Calculated properties

Compound; Symmetry; Case; Theory; Remark; Result; measured
alpha-Zr; P63/mmc; -1% biaxial strain in the (0001) plane; CHGNet 0.3.0 (machine-learned potential); -; "energy relative to the unstrained cell 1.132 meV/atom; mean in-plane stress, positive in tension -0.941 GPa"; -
L12 LaTl3; -; -; PBEsol; -; "density of states within about 0.2 eV of the Fermi level 0.542 states/eV per atom; mean Fermi velocity 6.348 10⁵ m/s; shear modulus (Hill average) 24.62 GPa; Young's modulus (Hill average) 64.21 GPa; elastic constant C11 80.49 GPa; elastic constant C12 41.72 GPa"; -
hexagonal LaGeSi; No. 194; -; LDA; -; calculated band gap 0.00 eV; -
rhombohedral TiMoN; No. 160; -; PBEsol; -; volume 11.9 Å³/atom; -
cooperite (PtS); -; at a pressure of 3 GPa; PBEsol+SOC; -; calculated smallest direct gap 0.436 eV; PtS (tetragonal, B17, P42/mmc): band gap = 0.64 eV (polycrystal, thermal gap, p-type)
AlB2-type ScB2; -; -; r2SCAN; -; density of states within about 0.4 eV of the Fermi level 0.267 states/eV per atom; -
rock-salt BaSe; No. 225; -; PBEsol; -; "Poisson's ratio (Hill average) 0.262; longitudinal speed of sound in a polycrystal 3.720 km/s; transverse speed of sound in a polycrystal 2.112 km/s; elastic Debye temperature 213.4 K"; -
rock-salt PbSe; Fm-3m; -; SCAN; -; volume 29.1 Å³/atom; volume = 28.71 Å³/atom (diffraction)
CaF2-type CoSi2; -; +0.75% uniaxial strain parallel to [001]; PBEsol; -; volume 12.5 Å³/atom; unstrained CoSi2 (Fm-3m): volume = 12.87 Å³/atom (diffraction)
tetragonal NiRhAl2; No. 123; -; PBE; -; formation energy -0.84 eV/atom; -
AlB2-type VB2; P6/mmm; -; PBEsol; -; bulk modulus 300 GPa; bulk modulus = 286 GPa
zinc-blende GaAs; F-43m; +1.5% shear strain between [110] and [001]; PET-OMat-S+D3(BJ) (machine-learned potential); -; "energy relative to the unstrained cell 0.894 meV/atom; shear stress 0.796 GPa"; -
calcite-type ZnCO3; -; -; rSCAN; -; calculated band gap 4.32 eV; -
tetragonal InCu; No. 129; -; PBE; -; calculated band gap 0.00 eV; -
tetragonal Al3PAs2; No. 119; -; LDA; -; "elastic constant C13 60.69 GPa; elastic constant C33 118.3 GPa; elastic constant C44 56.00 GPa; Poisson's ratio (Hill average) 0.272; Vickers hardness (empirical estimate) 6.532 GPa; longitudinal speed of sound in a polycrystal 6.408 km/s"; -
tetragonal CsO2; -; -; PBEsol; -; elastic constant C44 -0.92 GPa; -
L12 ZrAl3; -; -; PBEsol; -; volume 16.8 Å³/atom; ZrAl3 (I4/mmm): volume = 17.28 Å³/atom (diffraction)
tetragonal GaAl2BN4; No. 121; -; PBEsol; -; volume 9.4 Å³/atom; -
tetragonal Sr2ZnN2; No. 139; biaxially strained by +2.25% in the (001) plane; vdW-DF-C09; -; mean electron effective mass 0.32 m_e; -
Al2BP3; P3m1; -2.4% biaxial strain in the (0001) plane; PBEsol; -; volume 16.8 Å³/atom; -
hexagonal AuPd2Sn; No. 187; -; r2SCAN; -; "resistivity times mean free path, ρλ (in the basal plane) 17.46 10⁻¹⁶ Ω m²; resistivity times mean free path, ρλ (along c) 14.26 10⁻¹⁶ Ω m²"; -
hexagonal VN; No. 187; keeping the TaN lattice; r2SCAN; -; calculated band gap 0.00 eV; unstrained VN (NaCl type, Fm-3m): band gap = 0 eV (a metal, no gap)
rock-salt BaTe; No. 225; biaxially strained by -1% in the (001) plane; PBEsol; -; bulk modulus 35 GPa; unstrained BaTe (Fm-3m): bulk modulus = 34.1 GPa (298 K, isothermal)
wurtzite BP; No. 186; -; PBE+D3; without LO-TO splitting; highest zone-center phonon frequency 822 cm-1; BP (zinc blende, F-43m): highest zone-centre phonon = 794 cm⁻¹ (300 K, Raman scattering)